Computed values

Within r²SCAN+U, F3 H1 Mn2 (No. 164) is found to have a magnetization M of 0.0 μ_B/atom. Within r²SCAN, Ge1 Tc1 (No. 62) is found to have a volume of 15 Å^3/atom. orthorhombic barium cerate (No. 62) was studied in HSE06, where its calculated electronic band gap equals 4.1 eV. Experiment gives it an optical gap of 4.1 eV (at an unstated temperature, by optical absorption spectroscopy). Within PBEsol, the (111) surface plane of B2 Nb2 Re1 (No. 127) is found to have a surface energy per unit area of 3.6 J/m^2. Within DD-r²SCANH, antifluorite lithium sulfide (No. 225) is found to have a lowest direct band-to-band transition energy minus band gap in DD-r2SCANH of 1.12 eV. Within HSE06, on the structure from r²SCAN+rVV10, of the electrons alone, at long wavelengths, La1 O4 (No. 31) is found to have a linear birefringence of 0.330 and a refractive index (RI) of 1.874. Within HSE06, of the electrons alone, at long wavelengths, BiTaO4 (Pnna) is found to have a linear birefringence of 0.048 and a refractive index (RI) of 2.223. Within PBEsol+U, on the structure from r²SCAN+U, of the electrons alone, at long wavelengths, Fe1 O16 Ta1 Ti6 (No. 12) is found to have a refractive index (RI) of 2.766 and a linear birefringence of 0.235. Cd1 Ge1 Se1 Te1 (No. 156) was studied in r²SCAN+rVV10, where its heat of formation equals -0.3 eV atom⁻¹. O3 Ti1 V1 (No. 161) was studied in r²SCAN, where its Debye sound velocity equals 4.78 km s⁻¹, its maximum sound velocity over all directions equals 8.69 km s⁻¹, its min. single-crystal sound speed (all directions) equals 3.95 km s⁻¹, its polycrystalline acoustic impedance equals 39.7 MRayl and its minimum lattice thermal conductivity at 300 K (Cahill model) equals 1.46 W/(m·K). Al2 Co1 Cu3 O6 (No. 193) was studied in r²SCAN+U, where its shear modulus μ equals 81 GPa and its Young's modulus equals 212 GPa. Al1 La1 O6 Te1 (No. 149) was studied in HSE06, where its volume equals 13 Å^3/atom. F5 Li1 Mn1 Na2 (No. 46) was studied in r²SCAN+U, where its magnetization M equals 0.0 μ_B/atom. Hf1 N2 Sc1 (No. 194) was studied in r²SCAN, where its spectral width of the hyperbolic region equals 0.00 eV, its C* value in CIELAB colour space equals 31, its L* value equals 63, its CIELAB a* equals 11, its CIELAB b* equals 29 and its minimum principal-axis plasma energy ħω_p,min equals 3.92 eV. Co1 Ge1 H2 Tb1 (No. 194) was studied in PBEsol, where its density equals 8.58 g/cm^3 and its total density of states (TDOS) at EF equals 0.70 per eV per atom. Within a thermal average over PBEsol's bands (fitted to HSE06's, with spin-orbit coupling), c-boron phosphide is found to have a hole conductivity effective mass (HSE06 bands) of 0.440 m_0. Within r²SCAN, from the Fermi surface, Te4I (R-3m) is found to have a r2SCAN mean plasma frequency ωp of 6.67 eV. Within PBEsol, Ag2 Ca1 (No. 74) is found to have a density of 6.35 g/cm^3, an energy relative to competing phases of -13 meV/atom and a total density of states (TDOS) at EF of 0.37 per eV per atom. Within AMSET without the carriers' screening of phonons (r²SCAN's bands fitted to HSE06's, with spin-orbit coupling), lanthanum phosphide (No. 194) (temperature: 900, bands: hse06, carriers: electrons, doping: 19) is found to have a μn at 900 K from AMSET of 36 cm2/V·s, an electron drift mobility along the second-best axis at T = 900 K from AMSET of 45 cm2/V·s, a Fröhlich scattering fraction for electrons in the impurity-free crystal at 900 K of 95 %, an intrinsic electron–polar-phonon scattering rate at 900 K of 139.0 per ps, an AMSET-calculated mobility at 900 K for an electron concentration of 10¹⁹ cm⁻³ of 35 cm2/V·s and an AMSET n-type conductivity at 900 K for n = 10¹⁹ cm⁻³ of 178 S/cm. Mg4 O9 W2 (No. 15) was studied in r²SCAN+U, where its volume equals 11 Å^3/atom. Ge4Te3S (R-3m) (temperature: 600, bands: hse06, carriers: electrons, doping: 19) was studied in phonons at Γ and the response to a field (r²SCAN+rVV10), where its static dielectric constant used in AMSET equals 31.9 and its effective polar-optical-phonon (POP) energy equals 21 meV. yttrium orthoaluminate (No. 62) (temperature: 300, grain: 20) was studied in Boltzmann equation in PET-MAD, on a structure that the potential relaxed and DFT didn't, where its orientationally averaged κph at T = 300 K from the BTE with MLIP force constants equals 9.69 W/(m·K), its directionally averaged lattice thermal conductivity κL of the isotopically pure crystal at 300 K from the phonon BTE with an ML potential equals 9.69 W/(m·K), its MLIP-predicted mean relative line width of the phonon modes at 300 K from the Peierls-Boltzmann equation equals 1.50 %, its proportion of lattice thermal conductivity due to interband phonon tunnelling at 300 K (Boltzmann transport, machine-learned interatomic potential) equals 6.00 %, its 4ph share of the total scattering rate of heat-carrying phonons at 300 K (phonon BTE with an ML potential) equals 3.0 % and its thermal-conductivity-weighted median phonon mean free path at 300 K from the BTE with a machine-learning interatomic potential equals 41.0 nm. Experimentally, it has a thermal conductivity of 11 W/(m K) (orthorhombic, single crystal, 300 K, undoped). Within AMSET without the carriers' screening of phonons (r²SCAN's bands fitted to HSE06's, with spin-orbit coupling), ordered CdSbAs₀.₂₅P₀.₇₅ (No. 5) (temperature: 600, bands: hse06, carriers: electrons, doping: 19) is found to have an n-type Seebeck coefficient S (10¹⁹ cm⁻³, 600 K, AMSET) of -397 μV K⁻¹, a (S²σ)_max (n-type, T = 600 K, AMSET) of 34.2 μW/(cm K²), an AMSET power factor at 600 K and optimal electron doping along the most favourable axis of 47.1 μW/(cm K²), an n-type power factor anisotropy at 600 K (AMSET, best-axis peak over worst-axis value at the same doping) of 5.3 and a zT_max (n-type, 600 K, assumed κ_lat) of 0.85. Within r²SCAN+U, FeRh15O24 (Pc) is found to have a maximum local moment m_max of 3.88 μB, a μ_0M_s of 0.00 T and an energy of the lowest non-ferromagnetic order relative to the ferromagnetic state of -43 meV per magnetic atom. HgTiO3 (R-3c) was studied in HSE06 with spin-orbit coupling where it matters, averaged at 300 K, where its average hole effective mass (HSE06) equals 2.67 m_0. Ni7 O8 (No. 225) was studied in r²SCAN, where its K0 equals 194 GPa. Within Boltzmann equation in PET-MAD, on a structure that the potential relaxed and DFT didn't, CaMg5Pb3 (Imm2) (temperature: 300) is found to have an orientationally averaged κph at T = 300 K from the BTE with MLIP force constants of 2.48 W/(m·K), a largest eigenvalue of the κl tensor at 300 K (MLIP + BTE) of 3.03 W/(m·K), a lattice thermal conductivity along the least conductive direction at 300 K (BTE, machine-learned potential) of 2.01 W/(m·K), a ratio of κL along the most conductive direction to that along the least conductive at 300 K (Boltzmann transport, ML interatomic potential) of 1.51, a directionally averaged lattice thermal conductivity κL of the isotopically pure crystal at 300 K from the phonon BTE with an ML potential of 2.51 W/(m·K) and a MLIP-predicted mean relative line width of the phonon modes at 300 K from the Peierls-Boltzmann equation of 1.97 %. Within Boltzmann equation in PET-OMat, on a structure that the potential relaxed and DFT didn't, Cd1 Mn1 O4 Sn1 (No. 91) (temperature: 300, grain: 50) is found to have an orientationally averaged lattice thermal conductivity κ_lat with grain-boundary scattering (d = 50 nm, T = 300 K, ML potential, BTE) of 2.62 W/(m·K). Within r²SCAN, the (151) surface plane of scandium nickel borocarbide (No. 63) (no spin) is found to have a surface energy per unit area of 1.8 J/m^2. Cs6ZnTl6Ge6 (R-3m) was studied in r²SCAN, where its heat of formation equals -0.2 eV atom⁻¹. Within HSE06, ordered LuI₀.₅Br₂.₅ (No. 5) is found to have a calculated electronic band gap of 4.5 eV. Within r²SCAN+U, Cu1 O4 Pb1 Si1 Tl1 (No. 2) is found to have a magnetization M of 0.0 μ_B/atom.